PET-MAD-S 1.6+D3(BJ) (machine-learned potential) predicts that CuScS2 (space group I-42d, no. 122) has a volume per atom of 20.5 Å^3/atom. Measurements on CuScS2 (P3m1) find a volume of 18.40 Å³/atom (diffraction).
rVV10 predicts that ScGe2GaTe5 (space group P3m1, no. 156) has a mass per unit volume of 5.617 g/cc, a mean nearest-neighbour (NN) spacing of 2.869 Å, a lattice parameter along the a axis of 4.176 Å, a c lattice constant of 17.57 Å and a Ga-site bond length averaged over the 6 nearest neighbours of 3.046 Å.
HSE06 hybrid DFT predicts that a sheet of SnS (+3.2% uniaxial strain along a shortest lattice vector, other dimensions held) (remark: doubtful: the k-points may have missed a band edge, or a crossing of bands) has a calculated band gap Eg of 1.85 eV.
PBE0 gives InTe (space group P-6m2, no. 187) a calculated min. direct gap of 1.458 eV. Experimentally, InTe (tetragonal TlSe-type, I4/mcm) has a band gap of 0.4 eV (77 K, scanning tunnelling spectroscopy).
r2SCAN meta-GGA gives GdRu2Ge2 (space group I4/mmm, no. 139) a mean density of states in a window of roughly ±0.2 eV centred on EF of 0.478 states/eV per atom, a DOS spin polarization near EF of -4.19 % and a largest atomic spin magnetic moment of 6.832 μ_B.
r2SCAN meta-GGA gives Ti5V3Si8 (space group Cmmm, no. 65) (+2% uniaxial strain along [001]) a mean density of states in a window of roughly ±0.4 eV centred on EF of 0.644 states/eV per atom.
GGA-PBE predicts that In3AlGaN2As3 (space group Cm) has a lattice parameter along the a axis of 20.29 Å, a b lattice parameter of 3.878 Å, a c lattice constant of 5.476 Å, a mass per unit volume of 5.545 g/cc, a mean nearest-neighbour (NN) spacing of 2.213 Å and a β angle of the conventional unit cell of 105.3 °.
PBE+SOC predicts that LiPtInPb (space group F-43m, no. 216) has a mean density of states in a window of roughly ±0.2 eV centred on EF of 0.335 states/eV per atom and a mean magnitude of the group velocity on the Fermi surface of 7.555 10⁵ m/s.
GGA-PBE predicts that Fe8Co7Ni (space group P4/mmm, no. 123) (-3% biaxial strain in the (001) plane, other dimensions held) has a net magnetization of 2.18 μB per atom.
r2SCAN meta-GGA predicts that pseudobrookite MgTi2O5 (+2% biaxial strain in the (100) plane) (remark: doubtful) has a conduction-band effective mass of 2.01 m₀.
rev-vdW-DF2 gives ordered MnPS1.5Se1.5 (space group R3, no. 146) (+1% biaxial strain in the (0001) plane) a calculated band gap Eg of 0.83 eV.
WC predicts that a sheet of Bi2Te3 has a calculated min. direct gap of 1.096 eV.
GGA-PBEsol predicts that MgInGaO4 (space group Imma, no. 74) has a S-wave velocity of the polycrystalline material of 3.475 km/s and a Debye temperature (elastic) of 510.6 K.
r2SCAN meta-GGA gives anti-CdCl2-type Cs2O (space group R-3m, no. 166) (-2.25% biaxial strain in the (0001) plane) a lowest ω_opt(Γ) (< 0 if imaginary) of 51.85 cm^-1.
PET-OMat-S (machine-learned potential) gives V2WHfN4 (space group P3m1, no. 156) a G_Hill of 212.7 GPa, a VRH Young's modulus of 518.6 GPa, a C11 of 569.7 GPa, a C12 of 136.6 GPa, a C13 of 169.7 GPa and a C33 of 695.4 GPa.
PET-MAD-S 1.6+D3(BJ) (machine-learned potential) predicts that ordered Mg0.2Zn0.8S0.2Se0.8 (space group Imm2, no. 44) has a volume per atom of 22.3 Å^3/atom.
GGA-PBE gives ZrSiSe (space group P4/nmm, no. 129) a volume per atom of 18.7 Å^3/atom. In the lab, it shows a volume of 18.30 Å³/atom (diffraction).
PET-OMat-S (machine-learned potential) gives chalcopyrite CdSnAs2 (space group I-42d) (remark: without LO-TO splitting) a maximum zone-center phonon frequency (no LO-TO splitting) of 211 cm^-1.
DFT-LDA gives Mg4CdHgO6 (space group P2/m, no. 10) an enthalpy of formation of -2.26 eV per atom.
GGA-PBEsol predicts that γ''-FeN (+2.4% biaxial strain in the (001) plane) (remark: without LO-TO splitting) has a maximum zone-center phonon frequency (no LO-TO splitting) of 651 cm^-1.
MACE-MPA-0 (machine-learned potential) predicts that HfMo2CN2 (space group P-3m1, no. 164) has an enthalpy of formation of -0.74 eV per atom.
PBE0@PBE gives α-PbO (+0.75% biaxial strain in the (001) plane) a calculated band gap Eg of 2.77 eV. Experiment gives unstrained PbO (litharge (α, tetragonal), P4/nmm) a band gap of 1.9 eV.
DFT-LDA predicts that Mn6SnBi (space group P-6m2, no. 187) (-3% biaxial strain in the (11-20) plane) has a net magnetization of 1.35 μB per atom.
GGA-PBEsol predicts that a sheet of ZrSe2 (+2.4% uniaxial strain along a shortest lattice vector, other dimensions held) has a mean nearest-neighbour (NN) spacing of 2.672 Å, a thickness excluding van der Waals radii of 3.116 Å, a distance from zirconium to the closest atom in its first coordination shell of 2.672 Å and a maximum first-shell Zr–neighbour separation r_max of 2.689 Å.
DFT-LDA predicts that CoTe2 (space group P63/mmc, no. 194) has a volume per atom of 21.8 Å^3/atom. In the lab, CoTe2 (Pnnm) shows a volume of 21.60 Å³/atom (diffraction).
PET-MAD-S 1.6 (machine-learned potential) predicts that Ti2AlN MAX phase (-1% biaxial strain in the (0001) plane) has a volume per atom of 13.0 Å^3/atom.
rev-vdW-DF2 predicts that RuIr (space group P-6m2) (-2% biaxial strain in the (0001) plane) has a volume per atom of 13.5 Å^3/atom.
PET-OMat-S+D3(BJ) (machine-learned potential) predicts that rock-salt ScN (space group Fm-3m) has an enthalpy of formation of -2.14 eV per atom. When it is measured, the formation enthalpy is -313.8 kJ/mol (cubic, 298 K).
SevenNet-0 (machine-learned potential) predicts that ordered Cd0.5Zn0.5Se0.5Te0.5 (space group P3m1, no. 156) (-0.8% uniaxial strain along [11-20]) has an elastic strain energy of 0.223 meV per atom and a uniaxial stress (tension positive) of -0.297 GPa.
vdW-DF-cx+U predicts that Gd2Au2GaP (space group P-6m2, no. 187) (at 8 GPa) has a net magnetization of 2.42 μB per atom.
PBE+D3(BJ) predicts that SnGeGaSb3Te8 (space group Pm, no. 6) (+1.2% uniaxial strain along [010]) has a volume per atom of 29.0 Å^3/atom.
PET-OMAD-S (machine-learned potential) predicts that KCNS (space group Pbcm, no. 57) has an enthalpy of formation of -0.43 eV per atom. In experiments on it, the formation enthalpy is -200.16 kJ/mol (298 K).